| Crystal | Space group | System | Functional | Remark | Result | experimental value |
|---|---|---|---|---|---|---|
| trigonal Cs₂H | P3̄m1 | - | r²SCAN+rVV10 | - | total magnetic moment per atom 0.00 μB per atom | - |
| monoclinic Cs₄Na₃CaSbTe₃ | P2₁/m | - | r²SCAN+rVV10 | - | volume per atom 40.3 A^3/atom | - |
| hexagonal Ti₂FeAl₃ | P6₃/mmc | - | DFT (r2SCAN) | - | total magnetic moment per atom 0.00 μB per atom | - |
| NH4KC2O4·H2O | P-1 | - | r²SCAN+rVV10 | - | compression modulus 26 GPa | - |
| NaCuO2 | C2/m | - | hybrid DFT (HSE06) | - | total magnetic moment per atom 0.00 μB per atom | - |
| Ac5Ni2Pd2In | P2/m | - | DFT (r2SCAN) | with most of the surface rearranged | Wulff-averaged surface energy 0.76 J m⁻²; percentage of total facet area from the dominant form in the equilibrium morphology 32 %; flatness of the crystal's equilibrium form 1.08; elongation of the equilibrium crystal habit 1.04; degree of sphericity of the equilibrium crystal habit 0.93; E_f of a 5 nm nanoparticle -0.316 eV/atom | - |
| monoclinic Li₄MgGa₂SnO₈(310) | C2/m | - | DFT (r2SCAN) | may be polar | surface energy σ 1.61 J m⁻² | - |
| InAl3P4 | P-43m | - | DFT (r2SCAN) | - | crystallographic density D_x 3.05 g/cm3; energy above the lowest-energy combination of other phases 12 meV atom⁻¹; energy of cohesion 3.98 eV/atom | - |
| Be3SeS2 | Pmn21 | interstitial H | r²SCAN, against HSE06's band edges | - | donor transition level below the conduction band minimum 1.77 eV; acceptor level position above E_v 1.37 eV; deepest defect energy level (above the VBM or below the CBM, whichever is closer) 1.37 eV; H⁺ interstitial formation energy at the valence band edge 1.39 eV | - |
| rhombohedral Mg₄Cr₃TiN₈ | R3̄m | - | DFT-PBEsol | - | E_f -0.91 eV/atom | - |
| rhombohedral TmTa₂Pt₁₅Sn₂ | R3̄m | - | DFT (r2SCAN) | - | volume per atom 16.1 A^3/atom | - |
| monoclinic NaSr₃GaSb₂Te₂ | P2₁/c | - | r²SCAN+rVV10 | - | E_f -1.28 eV/atom | - |
| orthorhombic YMgAlSiO₆ | Ibca | - | hybrid DFT (HSE06) | - | calculated minimum direct energy gap 6.41 eV; calculated band gap including spin-orbit coupling 6.34 eV | - |
| trigonal Mg₃In₂₈CrN₃₂ | P3m1 | Cu interstitial defect (Cuᵢ) | DFT (r2SCAN) | may include the filling of a band | binding energy of a single interstitial Cu atom -0.88 eV | - |
| orthorhombic Ta₄Ni₂Pt₃ | Cmmm | neutral Ni monovacancy (VNi) | DFT (r2SCAN) | - | total magnetic moment change ΔM upon vacancy formation 0.00 Bohr magnetons | - |
| cubic Co₂TaSi | Fm3̄m | - | DFT (r2SCAN) | - | crystallographic density D_x 10.85 g/cm3; energy above the lowest-energy combination of other phases 158 meV atom⁻¹; energy of cohesion 5.87 eV/atom; density of states at the Fermi level 0.26 per eV per atom | - |
| RuO4 | I-43m | - | DFT-PBEsol | - | calculated bandgap energy 2.52 eV | - |
| tetragonal LuFe₄P₂(211) | P4₂/mnm | - | DFT (r2SCAN) | - | surface energy σ 1.66 J m⁻² | - |
| Al5As3SeS2 | Pmc21 | - | r²SCAN+rVV10 | - | compression modulus 51 GPa | - |
| triclinic Ir₄Si₃As₂Te₃ | P1 | - | r²SCAN+rVV10 | - | crystallographic density D_x 10.18 g/cm3; energy above the lowest-energy combination of other phases 38 meV atom⁻¹; energy of cohesion 5.39 eV/atom | - |
| tetragonal ordered CdTe₀.₈Se₀.₂ | I4̄ | - | hybrid DFT (HSE06) | - | calculated minimum direct energy gap 1.18 eV | CdTe0.8Se0.2 (alloy, F-43m): band gap = 1.43 eV (photoluminescence) |
| rhombohedral ordered AlSb₀.₅As₀.₅ | R3m | - | QSGW | - | calculated bandgap energy 1.71 eV | - |
| rhombohedral K₈AuO₃ | R3̄m | - | r²SCAN+rVV10 | - | E_f -0.83 eV/atom | - |
| monoclinic CaLa₇Bi₇TeO₃₂ | P2 | - | DFT (r2SCAN) | - | E_f -2.12 eV/atom | - |